DFT results

ordered Sc₀.₅Ga₀.₂₅Al₀.₂₅N [#6], Cd at the Ga position (Cd_Ga), 1/4 substitution | DD-RSH-CAM | computed largest E_g near the Fermi energy 2.083 eV | computed energy of the lowest unoccupied state relative to the highest occupied state 1.916 eV | total magnetic moment per cell 1 Bohr magnetons | maximum site-projected spin moment 0.602 Bohr magnetons
Ca4Sn3GeN8 [R-3m] | hybrid DFT (HSE06) | computed largest E_g near the Fermi energy 2.552 eV | computed energy of the lowest unoccupied state relative to the highest occupied state 2.552 eV
ordered Cd₀.₂₅Hg₀.₂₅Zn₀.₅Te [#115], Sb at the Hg position (Sb_Hg), 1/4 substitution | hybrid DFT (HSE06) | computed largest E_g near the Fermi energy 0.976 eV | computed energy of the lowest unoccupied state relative to the highest occupied state 0.000 eV
SrPb2O2Cl2 [C2/m], neutral Sr-on-Pb antisite, 28-atom cell | hybrid DFT (HSE06) | computed largest E_g near the Fermi energy 3.516 eV | computed energy of the lowest unoccupied state relative to the highest occupied state 3.516 eV
Br₂I₄PtRb₂ [#139] | hybrid DFT (HSE06) | computed largest E_g near the Fermi energy 1.227 eV | computed energy of the lowest unoccupied state relative to the highest occupied state 1.227 eV
In₂O₆SnSr [#146] | hybrid DFT (HSE06) | computed largest E_g near the Fermi energy 3.013 eV | computed energy of the lowest unoccupied state relative to the highest occupied state 3.013 eV
Rb4HCl2Br [P2/m], neutral Rb vacancy (next to 2 Br, 3 Cl and 1 H), 32-atom cell | hybrid DFT (HSE06) | computed largest E_g near the Fermi energy 4.306 eV | total magnetic moment per cell 1 Bohr magnetons | maximum site-projected spin moment 0.412 Bohr magnetons
CaF2 [Fm-3m], Ba substituting for Ca, 12.5% Ba | hybrid DFT (HSE06) | computed largest E_g near the Fermi energy 9.015 eV | computed energy of the lowest unoccupied state relative to the highest occupied state 9.015 eV [lab value: undoped CaF2 (Fm-3m): optical gap = 11.11 eV (single crystal, synchrotron normal-incidence reflectance)]
ordered Sc₀.₅In₀.₅N [#115] | DD-r2SCANH | computed largest E_g near the Fermi energy 2.631 eV | computed energy of the lowest unoccupied state relative to the highest occupied state 2.631 eV
triclinic CaGe₂O₅, Cr at the Ca position (Cr_Ca), 1/4 substitution | PBEsol0 (remark: doubtful) | computed largest E_g near the Fermi energy 3.085 eV
Ge₂O₇SnZn [#5], neutral missing O atom (v_O) (site 1 of 4), calculated in a cell of 33 atoms | DD-r2SCANH | computed largest E_g near the Fermi energy 4.669 eV | computed energy of the lowest unoccupied state relative to the highest occupied state 4.669 eV
PbB2ZrO6 [R-3], neutral B interstitial, 30-atom cell | hybrid DFT (HSE06) | computed largest E_g near the Fermi energy 3.108 eV | computed energy of the lowest unoccupied state relative to the highest occupied state 1.251 eV | total magnetic moment per cell 1 Bohr magnetons | maximum site-projected spin moment 0.117 Bohr magnetons